magnesium-doped GaP with a dopant concentration of 10^15.6 cm⁻³, annealed at 475 °C after growth at 800 °C, an anion share of 0.5 and a hydrogen partial pressure of 10^−1 bar | HSE (33% exact exchange) defect energies in mass action (remark: an upper limit) | log10(compensating charge concentration [cm^-3]): 12
cubic PtHg$_4$(110) in Im$\bar{3}$m, a different cut | PBE | E$_{surf}$: 0.53 J/m²
cubic YOs$_2$ in Fd$\bar{3}$m | PBE | density ρ: 14.32 g/cm3 | formation energy with respect to competing phases: 41 meV/atom | atomisation energy per atom: 7.26 eV atom⁻¹ | density of states at the Fermi level: 1.17 per eV per atom
Rb2CdF4 in I4/mmm | r2SCAN (remark: or more) | m$_h$* along the heaviest direction: 50 mₑ
AlP/Si with a cation-terminated interface at +1% strain | VASP (PBE) (remark: positive if it keeps its carrier in the second material) | valence band discontinuity: 1.30 eV | ΔE$_{CB}$: -0.166 eV
cubic AlAc$_4$Te$_3$(100) in Pm$\bar{3}$m | r²SCAN+rVV10 | E$_{surf}$: 0.61 J/m²
LiAlSnSe4 in I-4 | r²SCAN+rVV10 | theoretical E$_g$^dir: 2.00 eV
tetragonal BaIn$_2$SiSe$_6$ in I422 | r²SCAN+rVV10 | theoretical band-gap energy: 2.30 eV
orthorhombic LiSiBO$_4$ in C222$_1$, neutral Vac$_\text{Si}$, in the silicon-rich limit | r2SCAN | E$_{form}$: 12.99 eV
GaAs, doped with 10^17.85 cm⁻³ Zn, grown at 720 °C with anion share 0.38 and 10^−1 bar of hydrogen, annealed at 400 °C | VASP (PBEsol with hybrid band edges) | log10 of the free hole concentration p in cm⁻³: 17.78 | log10(compensating charge concentration [cm^-3]): 12.94 | dopant supersaturation: -0.682 eV
Co4P6N12S in I-43m | r2SCAN | volume: 11.9 Å3/atom
tetragonal Li₂URh₂ in I4/mmm | r2SCAN | volume: 16.6 Å3/atom
tetragonal La$_2$Sb(112) in I4/mmm | r²SCAN+rVV10 | vacuum work function: 3.08 eV
rock-salt erbium phosphide | r2SCAN | density ρ: 7.48 g/cm3 | density of states at the Fermi level: 0.08 per eV per atom; vs expt.: density 7.472 g/cm³ (X-ray)
tetragonal EuRu$_2$Ga$_2$B in P4/mmm | r2SCAN | ΔE$_f$: -0.59 eV atom⁻¹
hydrogen dissolved in Rh alloyed with 220 ppm Ir at 165 °C | PBE with harmonic transition-state theory and trapping | decimal logarithm of the apparent diffusion coefficient in square metres per second: -11.89 | log10 of the permeability in mol m⁻¹ s⁻¹ Pa^(−1/2): -14.79
monoclinic Rb$_3$YF$_6$ in P2$_1$/c | r2SCAN | ΔE$_f$: -3.56 eV atom⁻¹
trigonal Cs$_3$Sb$_2$Br$_9$ (cesium antimony bromide) in P$\bar{3}$m1 | HSE06 | theoretical band-gap energy: 2.38 eV; vs expt.: optical gap 2.31 eV (layered vacancy-ordered perovskite, powder, UV-vis reflectance)
monoclinic Ti$_2$ON$_2$ in C2/c | r2SCAN | density ρ: 4.48 g/cm3 | atomisation energy per atom: 6.44 eV atom⁻¹
zinc-blende silver iodide | HSE06 | theoretical band-gap energy: 2.50 eV; vs expt.: band gap 2.8 eV (zincblende)
rhombohedral YAlF$_6$ in R$\bar{3}$m | r2SCAN | density ρ: 4.55 g/cm3 | atomisation energy per atom: 5.64 eV atom⁻¹
orthorhombic AlVO$_4$ (aluminium vanadate) in Cmcm | NEVPT2 | ⁴A2→⁴T2 transition energy of Cr³⁺: 2.06 eV | Cr(III) ⁴T1(F) vertical excitation energy: 3.12 eV
trigonal Pd$_3$Sb$_2$Se$_2$ in P$\bar{3}$m1 | r2SCAN | density ρ: 8.26 g/cm3 | formation energy with respect to competing phases: 75 meV/atom | atomisation energy per atom: 3.57 eV atom⁻¹ | density of states at the Fermi level: 0.38 per eV per atom
Pa2C2BrCl in P4mm, face: (0 0 1) | r2SCAN | fraction of the Wulff shape covered by the predominant {hkl} family: 82 % | flatness of the minimum-surface-energy crystal shape: 12.63 | elongation of the equilibrium crystal shape: 1 | A({001})/A$_{total}$ from the Wulff construction: 82 %
cubic LuRuGa$_3$ in Pm$\bar{3}$m, H$_\text{i}$ | r2SCAN | binding energy (BE) of one additional H atom: -0.34 eV | volume change on inserting one H atom: 3.1 Å^3 | change in total magnetization of the cell upon insertion of one H atom: 0.00 μB
Li2Zn3S4 in P-4m2 | r2SCAN | density ρ: 3.45 g/cm3 | formation energy with respect to competing phases: 56 meV/atom | atomisation energy per atom: 3.26 eV atom⁻¹
rhombohedral CsBa$_2$PtAg$_4$ in R$\bar{3}$m | r2SCAN | volume: 32.4 Å3/atom
WS2: monolayer WS2 with 1 S and 3 H added, structure e335e4 | Our DFT code (PBEsol) | total energy change from the initial state: -1.77 eV
NiAs-type NiBi in P63/mmc, (21-30) surface | RPBE | energy of hydrogen adsorption with the revised Perdew–Burke–Ernzerhof (RPBE) functional: -0.35 eV | *CH$_3$ adsorption energy ΔE from RPBE: 0.87 eV | RPBE adsorption energy of H relative to that of CH$_3$: -1.21 eV
SrPt in Cmcm | r²SCAN+rVV10 | density ρ: 9.06 g/cm3 | formation energy with respect to competing phases: 24 meV/atom | atomisation energy per atom: 4.86 eV atom⁻¹ | density of states at the Fermi level: 0.14 per eV per atom
AcThB2C2 in C2/m | r2SCAN | formation energy with respect to competing phases: 37 meV/atom | density of states at the Fermi level: 0.31 per eV per atom
hexagonal BaAgGe(0001) in P6$_3$/mmc | r2SCAN | E$_{surf}$: 0.81 J/m²